formula, symmetry, system, functional, remark, result, observed
B3N2As, R32, -0.75% biaxial strain in the (0001) plane, DFT-HSE06, -, calculated smallest direct gap 2.448 eV, -
rhombohedral AlBiO3, R3c, -1.2% uniaxial strain along [11-20], DSH, -, calculated smallest direct gap 4.902 eV, -
kesterite ZnCu2GeS4, -, -, TASK, -, calculated smallest direct gap 1.500 eV, "band gap 2.25 eV (single crystal, spectroscopic ellipsometry at room temperature)"
AlBiPAs, Cm, -, M06, -, calculated smallest direct gap 1.711 eV, -
BiCuRb5Sb, R3m, -, ωB97X, -, calculated smallest direct gap 4.688 eV, -
HfSn2Br8, C2/m, -, rev-vdW-DF2, -, calculated smallest direct gap 2.342 eV, -
orthorhombic NbKO3, -, -, B3PW91, -, calculated smallest direct gap 4.538 eV, -
In2PbZrO6, R3, on the lattice of Sc2PbZrO6, QSGW, -, calculated smallest direct gap 5.099 eV; median energy of the optical transitions 9.449 eV, -
AlAgSe2O8, C2/m, at 6 GPa, sX-LDA, -, calculated smallest direct gap 4.503 eV, -
GaAlAg2Se4, I-4, "+1.6% biaxial strain in the (001) plane, other dimensions held", HSE06@PBE, -, calculated smallest direct gap 1.685 eV, -
Zr2HfS6, P-31m, -, GW (G0W0 from r2SCAN), -, calculated smallest direct gap 2.582 eV, -
Mg2SnSr2Se5, I4mm, -, DFT-HSE06, -, calculated smallest direct gap 1.123 eV, -
P, R-3m, at 6 GPa, HSE06+D3, -, calculated smallest direct gap 1.788 eV; hole mass (harmonic mean over directions) 0.617 m_e, "P (black, Cmce) at ambient pressure: hole mass 0.17 m_e (principal component 1); P (orthorhombic layered black phosphorus, Cmce) at ambient pressure: band gap 0.3 eV (electrical measurements)"
Zn3NaCsO4, Cm, -, DFT-HSE06, -, calculated smallest direct gap 3.091 eV, -
MgPbS2, Pmmn, -, LDA (VWN), -, calculated smallest direct gap 1.742 eV, -
AuAgK8Br6, Immm, -, DFT-r2SCAN, -, calculated smallest direct gap 2.466 eV, -
rhombohedral GeTe, -, +1.5% shear strain between [1-100] and [11-20], DFT-PBEsol, -, calculated smallest direct gap 0.495 eV, -
Cd2Al2Se3Te2, P-3m1, -1.5% biaxial strain in the (0001) plane, HSE06+D3, -, "calculated smallest direct gap 1.838 eV; energy relative to the unstrained cell 4.208 meV/atom; mean in-plane stress, positive in tension -1.570 GPa", -
SrTaNO2, P4mm, -, TASK, -, calculated smallest direct gap 2.385 eV, "SrTaNO2 (tetragonal perovskite, I4/mcm): band gap 2.1 eV (powder, diffuse reflectance)"
MoWSSe3, Pm, -, GFN1-xTB (tight binding), doubtful: it relaxed to a cell whose proportions differ from the given one's by over 8%, calculated smallest direct gap 1.440 eV, -
Mg5SSeTe3, R3m, -, DFT-HSE06, -, calculated smallest direct gap 2.523 eV, -
SnSe2, P21/c, -, GW (G0W0 from r2SCAN), -, calculated smallest direct gap 2.746 eV, "SnSe2 (CdI2 type, P-3m1): smallest direct gap 1.62 eV (single crystal, 300 K, forbidden direct transitions, optical absorption edge)"
ScCs2Br5, P4/mmm, on the lattice of Cs2ScCl5, HSE12s, -, calculated smallest direct gap 4.232 eV, -
ZnSnSeTe, R3m, -, HISS, -, calculated smallest direct gap 0.812 eV, -